Computed values

* BaMgAu₂ (R-3m): GGA-PBEsol volume 26.0 Å³ per atom
* ordered In₀.₅Ga₀.₅Sb (P4/nmm): r2SCAN+SOC volume 26.3 Å³ per atom
* InAl3Sb4 (P-43m), at 3 GPa: evGW0@r2SCAN calculated band gap 1.53 eV
* KAuO₂ (Cmcm): optPBE-vdW volume 19.5 Å³ per atom [lab value: KAuO2 (Pmmm): volume = 15.75 Å³/atom (diffraction)]
* YAuSTe (R-3m): rVV10 density 6.723 g/cm³, mean distance to the nearest neighbour 2.743 Å, lattice constant a 4.549 Å, lattice constant c 36.85 Å, mean distance from the Y site to its 4 nearest neighbours 2.800 Å
* In₂PbCl₆ (R3): r²SCAN hole mass (harmonic mean over directions) 2.310 m_e
* Ti₃C (R-3c), constrained to the Ti₃O lattice: GFN1-xTB (tight binding) lowest optical phonon at the zone centre (negative if imaginary) 170.1 cm⁻¹
* Co₂Al₃ (I4/mmm): r²SCAN net moment 0.23 μB per atom
* Cd4SSe3 (Pm), -1.6% biaxial strain in the (001) plane: GW (G₀W₀@HSE06) calculated band gap 1.77 eV
* CaAsPN₄ (Cc): GGA-PBEsol (remark: without LO-TO splitting) top optical phonon 1028 cm⁻¹
* Ca2RhNiZn (Imm2), at 6 GPa: HISS calculated band gap 0.00 eV
* Ru₂Si (Fm-3m), external pressure of 12 GPa: MS1 density of states within about 0.2 eV of the Fermi level 1.018 states/eV per atom, mean Fermi velocity 5.366 10⁵ m/s
* BaLa2TiO6 (R3): r²SCAN volume 16.1 Å³ per atom
* AuCuIn4 (P4/mmm): HSE lowest optical phonon at the zone centre (negative if imaginary) 66.29 cm⁻¹
* Nb₃Mo₃IrAl (R3): MACE-MPA-0 (machine-learned potential) energy of formation -0.26 eV per atom
* rock-salt BP: HISS volume 9.8 Å³ per atom [lab value: BP (F-43m): volume = 11.68 Å³/atom (diffraction)]